According to DD-r2SCANH with spin-orbit coupling, CaCd2P2 [P-3m1] has a calculated electronic band gap of 1.78 eV. In the lab, it shows a band gap of 1.58 eV (powder, photoluminescence).
At the r2SCAN+rVV10 level, NiTl<sub>2</sub>SiS<sub>4</sub> [I4/mcm, No. 140] shows a ΔH<sub>f</sub> of -0.60 eV atom⁻¹.
At the r2SCAN+rVV10 level, Nb<sub>5</sub>Te<sub>4</sub> [I4/m, No. 87] shows a charge-current spin polarization P<sub>j</sub> (majority spin positive) of 0.0 %, a root-mean-square band velocity at E<sub>F</sub> of 3.51 10⁵ m/s, a lowest plasma frequency ω<sub>p</sub> along any direction of 2.52 eV, a resistivity–mean free path product of 24.1 10⁻¹⁶ Ω m², a resistivity × electron MFP, best axis of 16.2 10⁻¹⁶ Ω m² and a resistivity times electron mean free path along the axis where the product is largest of 31.9 10⁻¹⁶ Ω m².
At the r2SCAN, for one domain at 0 K level, LiHoCu2Cl6 [Pmn21] shows a magnitude of the longitudinal piezoelectric coefficient d<sub>33</sub> along c of 4.4 pC/N.
According to r2SCAN, ZrCu<sub>2</sub>Br<sub>3</sub>Cl<sub>3</sub> [P3, No. 143] has a volume per atom of 26.7 Å³/atom.
At the r2SCAN, for the best-conducting or the mean polarisation level, CuLiSb [P6<sub>3</sub>mc, No. 186] shows a ħω_p of the lowest plasmon (most conductive polarisation or polarisation average) of 2.69 eV.
According to r2SCAN, NiP<sub>2</sub> [R-3, No. 148] has a high-frequency dielectric constant ε<sub>∞</sub> of 24.73, a lowest optic-mode frequency ω<sub>opt</sub>,min of 98 cm-1, a highest zone-centre phonon wavenumber with the longitudinal-optical (LO) correction of 447 cm-1, a highest principal index of refraction of 5.44 and a mean Born effective charge Z* of nickel of -1.96 e.
At the r2SCAN, of the electrons alone, at long wavelengths level, ThVN3 [R3c] shows a real part of the refractive index of 3.730 and a refractive index anisotropy (Δn) of 0.605.
According to r2SCAN+rVV10, ZrHfSiCl<sub>2</sub> [P3m1, No. 156] has a ρ<sub>calc</sub> of 5.65 g cm⁻³, an E<sub>hull</sub> (compound itself excluded from the hull) of 158 meV atom⁻¹, a cohesive energy of 5.44 eV atom⁻¹ and a total density of states (TDOS) at E<sub>F</sub> of 0.36 per eV per atom.
At the DD-r2SCANH with spin-orbit coupling level, RbTl2BS3 [P21/m] shows a calculated electronic band gap of 2.40 eV.
At the r2SCAN level, Pb<sub>2</sub>Li<sub>7</sub> [P-3m1, No. 164] shows a charge-current spin polarization P<sub>j</sub> (majority spin positive) of 0.0 %, a lowest plasma frequency ω<sub>p</sub> along any direction of 2.62 eV, a max. eigenvalue of the ω<sub>p</sub> tensor of 4.15 eV, a resistivity–mean free path product of 24.7 10⁻¹⁶ Ω m², a resistivity × electron MFP, best axis of 20.3 10⁻¹⁶ Ω m² and a resistivity times electron mean free path along the axis where the product is largest of 43.5 10⁻¹⁶ Ω m².
According to HSE06, chalcopyrite SnCdAs<sub>2</sub> [I-42d, No. 122] has a calculated electronic band gap of 0.28 eV. Experiment gives SnCdAs2 (I-42d) a band gap of 0.26 eV.
According to PBEsol, SnZn<sub>2</sub>Au<sub>2</sub> [I4/mmm, No. 139] (wavelength: 633, thickness: 10) has a colour coordinate b* of 1, a C* (CIE L*C*h) of 1, a solar absorption efficiency of a flat surface of 23 %, a visible light transmission (VLT) at 10 nm film thickness of 19 %, an energy width of the hyperbolic regime of 0.00 eV and an absolute reflectance anisotropy between polarizations at 633 nm of 16 points.
At the PBEsol, quasi-harmonic to first order level, LaTc2P2 [I4/mmm] shows a direction-averaged linear CTE at room temperature from PBEsol of 8.8 ppm/°C, a DFT-PBEsol average linear TEC in the range 300–1000 K of 9.4 ppm/°C and a GGA-PBEsol mean Grüneisen coefficient at room temperature of 1.36.
At the HSE06 level, YbB2C2 [Pbcn] shows a calculated electronic band gap of 0.21 eV.
According to anisotropic Eliashberg theory in r2SCAN, AlCaSi [P6<sub>3</sub>/mmc, No. 194] has a T<sub>c</sub> (anisotropic Eliashberg, r2SCAN) of 4.2 K. As measured, AlCaSi (phase not stated) has a superconducting temperature of 7.8 K.
At the r2SCAN+D4 level, MoHgO<sub>4</sub> [P2/c, No. 13] shows a volume per atom of 12.9 Å³/atom. In experiments on MoHgO4 (C2/c), the volume is 13.58 Å³/atom (diffraction).
According to r2SCAN+rVV10, WSe<sub>2</sub> [P-6m2, No. 187] (remark: without LO-TO splitting) has a highest-frequency Γ mode without LO–TO splitting of 309 cm-1. Experiment gives WSe2 (P63/mmc) a highest zone-centre phonon of 310 cm⁻¹ (resonant Raman scattering).
At the rev-vdW-DF2 level, TiGePo [P4/nmm, No. 129] shows a ρ<sub>calc</sub> of 8.13 g cm⁻³, an E<sub>hull</sub> (compound itself excluded from the hull) of 8 meV atom⁻¹ and a total density of states (TDOS) at E<sub>F</sub> of 0.34 per eV per atom.
According to r2SCAN, Sn<sub>2</sub>LuRbO<sub>6</sub> [C2/m, No. 12] has a ΔH<sub>f</sub> of -2.34 eV atom⁻¹.
According to G₀W₀@r2SCAN, KSnSb [P63mc] (start: r²SCAN) has a smallest direct quasiparticle gap from G0W0 on top of r2SCAN of 1.00 eV and an E<sub>g</sub>,dir − E<sub>g</sub> (G0W0 on r2SCAN) of 0.02 eV.
At the HSE06 level, TiLi<sub>2</sub>O<sub>3</sub> [C2/m, No. 12] (remark: without LO-TO splitting) shows a highest-frequency Γ mode without LO–TO splitting of 692 cm-1.
According to r2SCAN, TiRh5Ir4 [R-3m] has an E<sub>hull</sub> (compound itself excluded from the hull) of 6 meV atom⁻¹ and a total density of states (TDOS) at E<sub>F</sub> of 0.74 per eV per atom.
According to an independent-particle absorption spectrum (r2SCAN+D4, shifted to HSE06's gap), Si<sub>4</sub>OCl<sub>4</sub> [Amm2, No. 38] has an ion-clamped dielectric constant within the independent-particle approximation (IPA) of 3.87, an independent-particle birefringence Δn in the long-wavelength limit of 0.267, an independent-particle refractive index in the long-wavelength limit of 1.97 and a calculated energy of the absorption threshold above the fundamental gap of 0.44 eV.